[PET-OMat-S (machine-learned potential)] Au1 Cu1 S4 V2 (P-6m2): bulk modulus = 89 GPa
[SevenNet-l3i5 (machine-learned potential)] Co2 Nb1 Ni1 Si2 (Pmn2_1): bulk modulus = 210 GPa
[PET-OMAD-S (machine-learned potential)] Si8 Ta1 W3 (P2/m): bulk modulus = 205 GPa
[DFT-LDA] As1 Hg2 Mg1 P1 (P3m1): bulk modulus = 71 GPa
[MACE-MPA-0 (machine-learned potential)] anatase titania: bulk modulus = 176 GPa; vs experiment: bulk modulus 178 GPa (powder, high-pressure X-ray diffraction)
[MACE-MPA-0 (machine-learned potential)] Hf3 La4 O12 (R-3): bulk modulus = 146 GPa
[PET-OMAD-S (machine-learned potential)] ordered Hg0.75Zn0.25Se (P3m1): bulk modulus = 52 GPa
[DFT-LDA] half-Heusler YNiBi (F-43m): bulk modulus = 101 GPa
[PBE+rVV10L] K1 Mg1 N2 Sc1 (P-4m2): bulk modulus = 48 GPa
[rev-vdW-DF2] Cl1 Cs1 Ge1 I2 (P4/mmm): bulk modulus = 23 GPa
[MACE-MPA-0 (machine-learned potential)] CaFe2Te4 (Imma) (remark: doubtful: it relaxed to a cell whose proportions differ from the given one's by over 8%): bulk modulus = 39 GPa
[DFT-LDA] Bi1 O3 Ti1 (Pm-3m): bulk modulus = 208 GPa
[SevenNet-l3i5+D3(BJ) (machine-learned potential)] Be2 Cl1 In1 N2 (P-6m2): bulk modulus = 191 GPa
[PET-OMat-S (machine-learned potential)] Pd3Li3Al2 (Pmm2): bulk modulus = 91 GPa
[MACE-MPA-0 (machine-learned potential)] MnCoF4 (Cmm2): bulk modulus = 86 GPa
[DFT-LDA] Sc1 Si3 (Pm-3m), constrained to the ScGa3 lattice: bulk modulus = 72 GPa